Calculated properties

r2SCAN+D4 run on β-Ag2Te (P21/c, No. 14) finished: length of lattice vector a = 7.967 Å, b = 4.458 Å, unit-cell parameter c = 9.039 Å, crystallographic angle β = 122.27 ° [observed: a = 8.162, b = 4.467, c = 8.973 Å (monoclinic beta phase, P21/c setting, on the paper's own axes)]
PBE0, Reuss's bound, as under hydrostatic pressure run on Ca2N (R-3m, No. 166) finished: bulk modulus B = 34 GPa [observed: bulk modulus = 48.9 GPa (powder, synchrotron XRD in a diamond anvil cell without pressure medium)]
HSE06+D3 run on Co3Al2Si3O12 (Ia-3d, No. 230) (remark: D3 may have made this false; near a switch in D3) finished: elastic stiffness c33 = 328 GPa, elastic stiffness c44 = 96.4 GPa, elastic stiffness c66 = 96.4 GPa
r2SCANh run on CeB6 (Pm-3m) finished: volume per atom = 10.1 Å^3/atom [observed: volume = 10.11 Å³/atom (100 K, diffraction)]
BLYP run on delafossite AgInO2 (R-3m, No. 166) finished: length of lattice vector a = 3.388 Å, unit-cell parameter c = 19.278 Å [observed: a = 3.277, c = 18.887 Å (3-layer polytype, powder XRD)]
r²SCAN run on pyrite-type OsTe2 finished: heat of formation = -0.13 eV atom⁻¹
RPBE run on Na2O (Fm-3m) finished: volume per atom = 15.4 Å^3/atom [observed: volume = 14.25 Å³/atom (diffraction)]
TASK run on α-Mg2SiO4, single point on the r2SCAN geometry finished: theoretical Eg (direct) = 7.42 eV [observed: band gap = 8.4 eV (forsterite, single crystal)]
MACE-MPA-0 (a learned potential that was trained on PBE), at its own relaxed structure and not DFT's run on B2 ZrCo finished: volume per atom = 16.3 Å^3/atom [observed: volume = 16.29 Å³/atom (diffraction)]
B3LYP run on MgTa2O6 (P42/mnm) (remark: of the electrons alone, at long wavelengths) finished: index of refraction (n) = 2.10, optical birefringence = 0.0962 [observed: refractive index = 2.07 (in the basal plane, direct focusing in a polarizing microscope)]
revPBE+D3 run on Pb3Bi2S6 (Cmcm, No. 63) finished: length of lattice vector a = 4.062 Å, b = 13.290 Å, unit-cell parameter c = 20.550 Å [observed: a = 4.09, b = 13.58, c = 20.51 Å (diffraction, on the paper's own axes)]
r2SCAN+rVV10 run on witherite (BaCO3) (Pnma) finished: volume per atom = 14.9 Å^3/atom [observed: volume = 15.19 Å³/atom (diffraction)]
MACE-MPA-0 (a learned potential that was trained on PBE), at its own relaxed structure and not DFT's run on tetragonal KO2 (I4/mmm) finished: heat of formation = -0.81 eV atom⁻¹ [observed: formation enthalpy = -0.9843 eV/atom (298.15 K)]
r2SCAN+D3 run on rock-salt HfN finished: bulk modulus B = 290 GPa [observed: bulk modulus = 306 GPa (rock salt)]
rVV10 run on CoSb3 skutterudite finished: shear modulus (isotropic average) = 53.1 GPa, aggregate Young's modulus = 130 GPa, Poisson coefficient ν in the isotropic approximation = 0.224, elastic stiffness c11 = 167 GPa, elastic stiffness c12 = 34.1 GPa, elastic stiffness c13 = 34.1 GPa [observed: shear modulus = 57 GPa (skutterudite, 298 K, 95% dense), Young's modulus = 136 GPa (skutterudite, 298 K, 99% dense), Poisson's ratio = 0.23 (skutterudite, 298 K, 99% dense)]
optB86b-vdW run on ordoñezite (ZnSb2O6) finished: theoretical energy gap = 0.72 eV [observed: band gap = 3.35 eV (powder, UV-vis diffuse reflectance)]